DFT results

In experiments on CdSe (P63mc), the band gap is 1.74 eV (300 K). When wurtzite CdSe in P63mc is calculated with HSE06, the theoretical smallest direct gap is 1.157 eV. When unstrained GeS0.5Se0.5 (alloy, Pnma) is measured, the smallest direct gap is 1.38 eV (polarised absorption and photoreflectance). When ordered GeS$_{0.5}$Se$_{0.5}$ in Pmn2$_{1}$, No. 31 (under biaxial strain of +2.4% in the (010) plane, other dimensions fixed) is calculated with HSE06@PBE, the theoretical smallest direct gap is 1.741 eV.